Simulation summary

Task: estimate the DFT (PBE) result for L11 NiCu (R-3m).
Answer: V/N 11 Å³/atom

Q: What does DFT (PBEsol) give for Pb1 S2 Sn1 (P4/mmm)?
A: The V/N is 25 Å³/atom.

Task: estimate the PBE+D3(BJ) result for TaTe2 (P63/mmc).
Answer: V/N 25 Å³/atom
Experimentally, TaTe2 (C2/m) has a volume of 26.32 Å³/atom (diffraction).

Q: What does DFT (PBEsol) give for Al8P3As2Sb3 (Pm)?
A: The V/N is 24 Å³/atom.